First-principles data

## Li2ClI (space group I-42d), -1.5% biaxial strain in the (001) plane
r²SCAN results
static dielectric constant: 5

## stannite SnZnCu₂Se₄, +1% isotropic strain within the (110) plane
HISS results
calculated smallest direct gap: 1.144 eV
energy relative to the unstrained cell: 1.803 meV/atom
mean in-plane stress, positive in tension: 1.265 GPa
experiment: unstrained SnZnCu2Se4 (I-4): band gap = 1.0 eV (direct)

## Al₃Ga₂N₅ (space group Imm2)
r²SCAN results
electron effective mass: 0.27 m_e

## SrNiRuGe2 (space group I-4m2), +3% biaxial strain in the (001) plane
GGA-PBEsol results
lowest optical phonon at the zone centre (negative if imaginary): 126.0 cm⁻¹

## MgZr2Sn (space group P4/mmm)
GGA-PBEsol results
resistivity times mean free path, ρλ (mean over directions): 10.72 10⁻¹⁶ Ω m²
resistivity times mean free path, ρλ (in the basal plane): 10.34 10⁻¹⁶ Ω m²
resistivity times mean free path, ρλ (along c): 11.56 10⁻¹⁶ Ω m²
Poisson's ratio (Hill average): 0.283
longitudinal speed of sound in a polycrystal: 4.948 km/s
transverse speed of sound in a polycrystal: 2.721 km/s

## InRhPtHf (space group F4̄3m)
HISS results
calculated band gap: 0.0 eV

## Bi₂Mn₂Ba (space group I4/mmm)
r²SCAN results
lattice constant a: 4.510 Å
lattice constant c: 14.75 Å
density: 7.364 g/cm³
mean distance to the nearest neighbour: 3.021 Å
shortest distance from Mn to its first shell of neighbours: 2.840 Å
longest distance from Mn to its first shell of neighbours: 3.189 Å
experiment: a = 4.49, c = 14.687 Å (ThCr2Si2-type tetragonal, 300 K, powder XRD)

## Hf3TaCN3 (space group Pmm2)
GGA-PBEsol results
shear modulus (Hill average): 178.5 GPa
Young's modulus (Hill average): 444.4 GPa
Poisson's ratio (Hill average): 0.245
longitudinal speed of sound in a polycrystal: 6.120 km/s
transverse speed of sound in a polycrystal: 3.557 km/s
elastic Debye temperature: 523.0 K